Computed values

A Cl atom occupying an O lattice site (site 1 of 4) in trigonal MgZn3O4 (space group No. 156) (1 in 16) was studied in GGA-PBE, where its calculated widest gap in the density of states around E_F equals 1.092 eV and its calculated ε(lowest unoccupied) − ε(highest occupied) equals 0.000 eV. In the lab, MgZn3O4 (alloy, P63mc) shows a band gap of 3.83 eV (film, optical absorption). orthorhombic Hf3TiO8 (space group No. 71) was studied in GGA-PBE, where its highest Γ-point phonon frequency of the simulation cell equals 781.1 cm-1. Within GGA-PBE, monoclinic CaSc2ZrO6 (010) (space group No. 14) (5.1 Å film) is found to have a calculated minimum direct band gap of 3.458 eV. rhombohedral Mn2TeSe (space group No. 166) was studied in GGA-PBEsol, where its unit-cell edge length a equals 3.857 Å and its lattice parameter c equals 18.92 Å. Within GGA-PBEsol, hexagonal Cu3Sn (space group No. 194) is found to have an atomic volume of 13.8 Å^3/atom. In the lab, Cu3Sn (Cmcm) shows a volume of 14.28 Å³/atom (293 K, diffraction). Within GGA-PBE, PtAuIn4 (space group R-3m) is found to have a lowest optical phonon frequency at Γ (imaginary shown as negative) of 40.47 cm-1. A C atom occupying a N lattice site (site 3 of 8) in monoclinic GeSi2N4 (space group No. 6) (6.25% C) was studied in GGA-PBE, where its unit-cell edge length a equals 7.864 Å, its lattice parameter b equals 3.005 Å, its lattice parameter c equals 7.834 Å, its ⟨d⟩ from the doped site to its 3 NNs equals 1.833 Å and its volumetric strain based on volume per atom equals 1.339 %. A Ti atom occupying a Zr lattice site in cubic zirconium mononitride (1 in 16) was studied in DFT-LDA, where its density of states within about 0.4 eV of the Fermi energy equals 0.333 states/eV per atom.